1. KVO3 (space group Pbcm): r²SCAN cell volume per atom 15.7 Å3/atom; vs experiment: volume 15.87 Å³/atom (diffraction)